Calculated properties

| Compound | Space group | System | Theory | Remark | Result | experimental value |
|---|---|---|---|---|---|---|
| NiCo₅ | P2/m | +0.75% biaxial strain in the (001) plane | EAM (force field) | - | E_strained − E_unstrained 1.425 meV atom⁻¹; direction-averaged in-plane stress σip (positive for tension) 2.647 GPa | - |
| LiSbHf2O6 | I-42m | at 2 GPa | GGA-PBEsol | - | cell volume per atom 12.5 Å^3/atom | - |
| platinum | - | +1.6% biaxial strain in the (001) plane, other dimensions held | revTPSS | - | DOS near EF (about ±0.2 eV) 1.837 states/eV per atom; average band velocity magnitude at EF 4.154 10⁵ m/s | - |
| ZrHf3Si4 | Pmm2 | - | GGA-PBE | - | largest Si–ligand distance in the first coordination shell 3.241 angstrom | - |
| AlInCs₂H₆ | Fm3̄m | - | r²SCAN | - | hole effective mass mh* harmonically averaged over directions 0.262 m_e | - |
| CuPt | P4/mmm | at 6 GPa | GGA-PBEsol | - | DOS near EF (about ±0.2 eV) 0.884 states/eV per atom; average band velocity magnitude at EF 4.036 10⁵ m/s | - |
| ZnCa₃F₈ | Cmmm | - | LDA (VWN) | - | CBM effective mass 0.64 m_e | - |
| Bi₂SrBa₃ | Immm | -0.75% biaxial strain in the (010) plane | PET-OMat-S (machine-learned potential) | - | cell volume per atom 44.9 Å^3/atom | - |
| SnSi₃ | P4̄m2 | -1% biaxial strain in the (110) plane | GGA-PBE | without LO-TO splitting | highest-frequency Γ mode without LO–TO splitting 450 1/cm | - |
| Al₃Ga₃AsSb₅ | P3m1 | - | PET-OMAD-S (machine-learned potential) | - | cell volume per atom 27.9 Å^3/atom | - |
| TiZr₄N₅ | R3̄m | - | SevenNet-l3i5 (machine-learned potential) | - | cell volume per atom 11.8 Å^3/atom | - |
| AlMg | R3̄m | - | GGA-PBE | - | DOS near EF (about ±0.2 eV) 0.389 states/eV per atom; average band velocity magnitude at EF 12.54 10⁵ m/s | - |
| NiRhCo₂P₂ | P6̄2m | +2% uniaxial strain along [0001] | GGA-PBE | - | largest atomic spin magnetic moment 0.555 Bohr magnetons; E_strained − E_unstrained 1.030 meV atom⁻¹; uniaxial normal stress (compression negative) 1.632 GPa | - |
| hcp Y | P63/mmc | - | r²SCAN | without LO-TO splitting | highest-frequency Γ mode without LO–TO splitting 159 1/cm | - |
| hafnium(III) chloride | P6₃/mcm | at 1 GPa | r2SCAN+D3(BJ) | - | a-axis length 6.170 angstrom; lattice parameter c 5.876 angstrom; theoretical density 4.883 g/cm^3; average distance from each atom to its closest neighbor 2.504 angstrom; minimum first-shell distance around Cl 2.504 angstrom; largest Cl–ligand distance in the first coordination shell 2.504 angstrom | - |
| Al₂Ni | Immm | - | GGA-PBE | - | DOS near EF (about ±0.2 eV) 0.271 states/eV per atom; average band velocity magnitude at EF 7.720 10⁵ m/s | - |
| zinc tin nitride | Pca2₁ | - | HSE | doubtful: it includes the strain energy of another functional's geometry | energy relative to the ordered Pna21 structure 85.84 meV atom⁻¹ | - |
| low quartz (silicon(IV) oxide) | - | +1% biaxial strain in the (0001) plane, other dimensions held | HSE | - | theoretical E_gap 7.63 eV | unstrained SiO2 (quartz, P3121): band gap 9.0 eV (approximate) |
| CuNi₂Co₂ | R3m | +0.75% biaxial strain in the (0001) plane | PET-OMat-S (machine-learned potential) | - | cell volume per atom 11.1 Å^3/atom | - |
| Al₂AgNi | R3m | - | EAM (force field) | doubtful: it relaxed to a cell whose proportions differ from the given one's by over 8% | cell volume per atom 15.5 Å^3/atom | - |
| CaCu5-type YCu5 | P6/mmm | - | GGA-PBEsol | - | cell volume per atom 14.3 Å^3/atom | volume 14.76 Å³/atom (diffraction) |
| Cr₂MoGe₆ | C222 | on the lattice of MoCr2Si6 | r²SCAN | - | theoretical minimum vertical band gap 0.466 eV | - |
| CdZnO₂ | P4/mmm | +3.6% biaxial strain in the (100) plane | r²SCAN | - | lattice parameter c 4.677 angstrom; theoretical density 7.243 g/cm^3; average distance from each atom to its closest neighbor 2.270 angstrom; minimum first-shell distance around Cd 2.270 angstrom; largest Cd–ligand distance in the first coordination shell 2.339 angstrom; εzz (z normal to the (100) plane) -3.162 % | - |
| BAl₂N₃ | P3m1 | - | MACE-MPA-0 (machine-learned potential) | - | bulk elastic modulus 218 GPa | - |